First-principles data

ZnGeTi2O6 (R3), biaxially strained by -1% in the (0001) plane / DFT-PBE / volume 11.3 A^3/atom
Ti5HfN6 (P2/m), biaxially strained by -3.6% in the (001) plane / DFT-PBEsol / volume 9.3 A^3/atom
PbTlCl2Br (Pmma) / DFT (LDA) / volume 33.0 A^3/atom
anatase-type SnO2 / rigid-ion Morse (force field) / volume 13.2 A^3/atom; vs experiment: SnO2 (P42/mnm): volume 11.91 Å³/atom (diffraction)
face-centered cubic Pb / PET-OMAD-S (machine-learned potential) / volume 30.1 A^3/atom; vs experiment: volume 30.33 Å³/atom (diffraction)
YbAl2Sb2 (P-3m1) / DFT-PBEsol / volume 24.9 A^3/atom
AlB4As5 (R3m) / DFT-PBE / volume 15.7 A^3/atom
Ni3PtGe4 (Cmmm) / DFT-PBEsol / volume 13.4 A^3/atom
Zr2AlKO6 (Amm2), relaxed from the Cm phase / DFT-r2SCAN / volume 18.0 A^3/atom
TaVNb2O10 (Cm), at 5 GPa / PET-MAD-S 1.6 (machine-learned potential) / volume 12.6 A^3/atom
ZrGeSi2O8 (C2/m) / DFT-r2SCAN / volume 9.4 A^3/atom
NbTiSr2O6 (I4/m) / SevenNet-l3i5 (machine-learned potential) / volume 12.9 A^3/atom
Cd7S2Se5 (Immm), Immm ordering, 43% unlike pairs / DFT-PBE / volume 22.8 A^3/atom
ordered HgS0.6Se0.4 (R3m) / DFT-PBE / volume 28.5 A^3/atom
WMoO2S2 (P-6m2), at 2 GPa / DFT (LDA) / volume 13.5 A^3/atom
Al4Ba (I4/mmm) / r²SCAN+D3(BJ) / volume 23.3 A^3/atom
Sn4Ni3Pd (Pm), biaxially strained by +1% in the (100) plane / PET-OMAD-S (machine-learned potential) / volume 17.0 A^3/atom
MoTaN2 (P-3m1) / DFT-PBE / volume 10.5 A^3/atom
ordered MoSe0.25Te1.75 (Pm), biaxially strained by -2.4% in the (001) plane / rev-vdW-DF2 / volume 23.9 A^3/atom
SnSi5C6 (Cm), +1.5% strain applied along the [001] axis / SevenNet-l3i5 (machine-learned potential) / volume 11.4 A^3/atom
ordered Si0.5Ge0.25Sn0.25 (R3m) / DFT-PBEsol / volume 24.3 A^3/atom
ordered Zr0.25Hf0.75Si (Pm) / PET-OMAD-S (machine-learned potential) / volume 16.9 A^3/atom
Sn2CGe (R3m), biaxially strained by +1.5% in the (0001) plane / MACE-MPA-0 (machine-learned potential) / volume 22.6 A^3/atom
Zn3Cd3Mg2O8 (P3m1), -2.4% strain applied along the [0001] axis / DFT (LDA) / volume 12.9 A^3/atom
wurtzite Si0.5Ge0.5 / DFT-PBE / volume 21.9 A^3/atom
MgNi (Pm-3m) / DFT-PBEsol / volume 13.6 A^3/atom
Al4SeS3 (P-3m1), P-3m1 order with 17% unlike pairs / PET-OMat-S+D3(BJ) (machine-learned potential) / volume 22.2 A^3/atom
rhombohedral WS2 / DFT (LDA) / volume 17.1 A^3/atom; vs experiment: volume 17.74 Å³/atom (diffraction)
Rb5PBr2 (P4/mmm) / PET-MAD-S 1.6+D3(BJ) (machine-learned potential) / volume 50.4 A^3/atom
Ga3In4As7 (R3m), R3m ordering, 43% unlike pairs / PET-OMAD-S+D3(BJ) (machine-learned potential) / volume 25.1 A^3/atom
NiFeSi2O6 (R-3), biaxially strained by +1% in the (0001) plane / DFT-PBE / volume 11.0 A^3/atom
AlCuNi (Cm), -1.2% strain applied along the [001] axis / MACE-MPA-0 (machine-learned potential) / volume 12.2 A^3/atom